Computed values

According to r²SCAN, Sn5Se6 (C2/m) has a lattice parameter along the a axis of 7.190 angstrom, a length of lattice vector b of 12.41 angstrom, a unit-cell parameter c of 7.210 angstrom and a β angle of the conventional unit cell of 108.9 degrees.

At the r²SCAN level, Tl2Au4S3 (Pmmn) shows a lattice parameter along the a axis of 7.579 angstrom, a length of lattice vector b of 12.17 angstrom and a unit-cell parameter c of 4.806 angstrom. Measurements on Tl2Au4S3 (Pmmn) find a = 7.507, b = 11.918, c = 4.688 Å (diffraction, on the paper's own axes).

At the r²SCAN level, HfNi2Si2 (I4/mmm) shows a lattice parameter along the a axis of 3.723 angstrom and a unit-cell parameter c of 9.628 angstrom.

According to r²SCAN, BaPt3As (C2/c) has a lattice parameter along the a axis of 6.398 angstrom, a length of lattice vector b of 10.76 angstrom and a unit-cell parameter c of 5.921 angstrom.

According to PBEsol, a (10-10) thin film of Nb4V2C3 (about 9 Å thick ({11-20} on the underlying hexagonal axes)) has a lattice parameter along the a axis of 4.810 angstrom, a length of lattice vector b of 5.258 angstrom, a mean distance to the closest neighbouring atom of 2.045 angstrom and a thickness between the outermost atoms of 7.558 angstrom.

At the r²SCAN level, Ge on the Ta site (Ge(Ta)) in cubic KTO (1 in 7) shows a lattice parameter along the a axis of 3.970 angstrom, an average of the 6 shortest interatomic distances from the doping site of 1.930 angstrom and a change in average atomic volume of -1.956 %.

According to r²SCAN, P on the S site (P(S)) (site 1 of 3) in a sheet of InAlS3 (1 in 24) has a lattice parameter along the a axis of 3.774 angstrom, a length of lattice vector b of 6.201 angstrom, a thickness between the outermost atoms of 7.194 angstrom, an average distance from the dopant atom to the nearest neighboring atom of 2.320 angstrom and an areal strain based on area per atom of 0.751 %.

According to r²SCAN, Fe on the Pt site (Fe(Pt)) in CsHPtF6 (C2) (1 in 4) has a lattice parameter along the a axis of 7.980 angstrom, a length of lattice vector b of 8.500 angstrom, a unit-cell parameter c of 4.818 angstrom, an average of the 6 shortest interatomic distances from the doping site of 1.878 angstrom and a change in average atomic volume of -1.093 %.

At the r²SCAN level, La2ZnCrO6 (R-3) shows a lattice parameter along the a axis of 5.568 angstrom, a unit-cell parameter c of 13.28 angstrom, a ρ of 6.860 g/cm^3, a mean distance to the closest neighbouring atom of 2.026 angstrom and a shortest interatomic distance of 1.912 angstrom.

According to r²SCAN, Si on the Bi site (Si(Bi)) in La7Bi2SbN2 (I4/mmm) (1 in 4) has a lattice parameter along the a axis of 5.035 angstrom, a unit-cell parameter c of 26.74 angstrom, an average of the 9 shortest interatomic distances from the doping site of 3.449 angstrom and a change in average atomic volume of -1.486 %.

At the r²SCAN level, Al2BPAs2 (P3m1) shows a lattice parameter along the a axis of 3.759 angstrom and a unit-cell parameter c of 9.386 angstrom.

At the r²SCAN level, Ba2Cu2BiS5 (C2/m) shows a lattice parameter along the a axis of 13.60 angstrom, a length of lattice vector b of 4.081 angstrom, a unit-cell parameter c of 9.436 angstrom, a ρ of 5.408 g/cm^3, a mean distance to the closest neighbouring atom of 2.553 angstrom and a β angle of the conventional unit cell of 115.3 degrees.

At the r²SCAN level, Ta on the Sc site (Ta(Sc)) in ScGaAl (P-6m2) (1 in 12) shows a lattice parameter along the a axis of 4.338 angstrom, a unit-cell parameter c of 3.221 angstrom, an average of the 14 shortest interatomic distances from the doping site of 3.001 angstrom and a change in average atomic volume of -1.213 %.

At the r²SCAN level, PtPdNi2Ge4 (Pm) shows a lattice parameter along the a axis of 5.576 angstrom, a length of lattice vector b of 3.516 angstrom and a unit-cell parameter c of 6.031 angstrom.

At the r²SCAN level, Zn on the Ga site (Zn(Ga)) in GaAl4As2Sb3 (R3m) (14.3% Zn) shows a lattice parameter along the a axis of 4.210 angstrom, a unit-cell parameter c of 51.92 angstrom, an average of the 4 shortest interatomic distances from the doping site of 2.587 angstrom and a change in average atomic volume of -0.254 %.

According to PBEsol, YbCuSb (Cmc21) has a lattice parameter along the a axis of 4.455 angstrom, a length of lattice vector b of 7.724 angstrom and a unit-cell parameter c of 7.215 angstrom.

According to r²SCAN, Zn on the Fe site (Zn(Fe)) in Ba3Fe2InO9 (P-3m1) (1 in 4) has a lattice parameter along the a axis of 5.674 angstrom, a unit-cell parameter c of 7.033 angstrom, an average of the 6 shortest interatomic distances from the doping site of 2.081 angstrom and a change in average atomic volume of 1.389 %.

At the r²SCAN level, ordered Sn0.25Ge0.625Si0.125 (P1) shows a lattice parameter along the a axis of 4.159 angstrom, a length of lattice vector b of 7.175 angstrom, a unit-cell parameter c of 7.213 angstrom, a ρ of 5.141 g/cm^3, a mean distance to the closest neighbouring atom of 2.480 angstrom and an avg. distance from Si to its 4 NNs of 2.479 angstrom.

At the r²SCAN level, Mg4CuIn (C2/c) shows a lattice parameter along the a axis of 7.991 angstrom, a length of lattice vector b of 12.42 angstrom, a unit-cell parameter c of 5.310 angstrom, a ρ of 3.684 g/cm^3, a mean distance to the closest neighbouring atom of 2.725 angstrom and a β angle of the conventional unit cell of 109.4 degrees.

According to r²SCAN, CaSnF6 (Fm-3m) has a lattice parameter along the a axis of 8.444 angstrom.

According to r²SCAN, Nb substituting for Hf in VHf2TaC4 (R-3m) (1 in 8) has a lattice parameter along the a axis of 3.164 angstrom, a unit-cell parameter c of 30.80 angstrom, an average of the 6 shortest interatomic distances from the doping site of 2.256 angstrom and a change in average atomic volume of -0.627 %.

At the HSE06 level, Sn substituting for Si in ilmenite-type ZnSiO3 (R-3) (7.14% Sn) shows a lattice parameter along the a axis of 4.787 angstrom, a unit-cell parameter c of 13.86 angstrom, an average of the 6 shortest interatomic distances from the doping site of 2.010 angstrom and a change in average atomic volume of 2.160 %.

According to r²SCAN, HfPt4In (P21/m) has a lattice parameter along the a axis of 3.990 angstrom, a length of lattice vector b of 5.591 angstrom and a unit-cell parameter c of 9.674 angstrom.

According to PBEsol, Sn on the Ni site (Sn(Ni)) in L10 NiFe (P4/mmm) (12.5% Sn) has a lattice parameter along the a axis of 2.494 angstrom, a unit-cell parameter c of 3.642 angstrom, an average of the 12 shortest interatomic distances from the doping site of 2.590 angstrom and a change in average atomic volume of 5.018 %.

According to HSE06, tantalum dioxyfluoride (Imma) has a lattice parameter along the a axis of 5.613 angstrom, a length of lattice vector b of 7.652 angstrom, a unit-cell parameter c of 5.643 angstrom, a ρ of 6.357 g/cm^3, a mean distance to the closest neighbouring atom of 1.946 angstrom and an avg. distance from Ta to its 6 NNs of 1.969 angstrom.

At the r²SCAN level, lithium scandium tetrafluoride (I41/a) shows a lattice parameter along the a axis of 4.971 angstrom and a unit-cell parameter c of 10.05 angstrom. In the lab, it shows a = 4.981, c = 10.075 Å (powder X-ray diffraction).

At the r²SCAN level, TaNb5As3P3 (Imm2) shows a lattice parameter along the a axis of 3.375 angstrom, a length of lattice vector b of 3.413 angstrom and a unit-cell parameter c of 34.87 angstrom.

According to r²SCAN, Si on the Ge site (Si(Ge)) in TiCoGe (Pnma) (1 in 8) has a lattice parameter along the a axis of 6.187 angstrom, a length of lattice vector b of 3.768 angstrom, a unit-cell parameter c of 6.935 angstrom, an average of the 9 shortest interatomic distances from the doping site of 2.475 angstrom and a change in average atomic volume of -0.749 %.

According to r²SCAN, Rh on the Al site (Rh(Al)) (6-fold site) in δ-Pd2Al3 (1 in 27) has a lattice parameter along the a axis of 4.228 angstrom, a unit-cell parameter c of 5.153 angstrom, an average of the 6 shortest interatomic distances from the doping site of 2.673 angstrom and a change in average atomic volume of 0.316 %.

At the HSE06 level, CuAlSeTe (Cc) shows a lattice parameter along the a axis of 8.276 angstrom, a length of lattice vector b of 8.277 angstrom, a unit-cell parameter c of 7.037 angstrom, a ρ of 5.000 g/cm^3, a mean distance to the closest neighbouring atom of 2.473 angstrom and a β angle of the conventional unit cell of 125.0 degrees.

At the r²SCAN level, Ag on the Ni site (Ag(Ni)) (8-fold site) in Ni3Sb2As2 (P21/c) (1 in 12) shows a lattice parameter along the a axis of 6.163 angstrom, a length of lattice vector b of 6.441 angstrom, a unit-cell parameter c of 6.428 angstrom, an average of the 8 shortest interatomic distances from the doping site of 2.711 angstrom and a change in average atomic volume of 2.565 %.

At the PBEsol level, Au3Ag2Sn2 (C2/m) shows a lattice parameter along the a axis of 10.20 angstrom, a length of lattice vector b of 4.101 angstrom, a unit-cell parameter c of 6.562 angstrom, a ρ of 13.01 g/cm^3, a mean distance to the closest neighbouring atom of 2.813 angstrom and a β angle of the conventional unit cell of 103.8 degrees.